Simulation summary

We ran PET-MAD-S 1.6 (machine-learned potential) on NaAgF2 (sodium silver fluoride) in P3m1 and found that its volume is 13 Å³ per atom. In experiments on Os (P63/mmc), the volume is 13.98 Å³/atom (diffraction). We ran PBEsol on hexagonal close-packed osmium and found that its volume is 14 Å³ per atom. When unstrained In2Ge2O7 (C2/m) is measured, the volume is 12.73 Å³/atom (300 K, diffraction). When indium germanate in Fd-3m (-0.5% biaxial strain in the (110) plane) is calculated with MACE-MPA-0 (machine-learned potential), the volume is 11 Å³ per atom. When ordered PbHf0.5Zr0.5O3 in R3m is calculated with AM05, the volume is 14 Å³ per atom.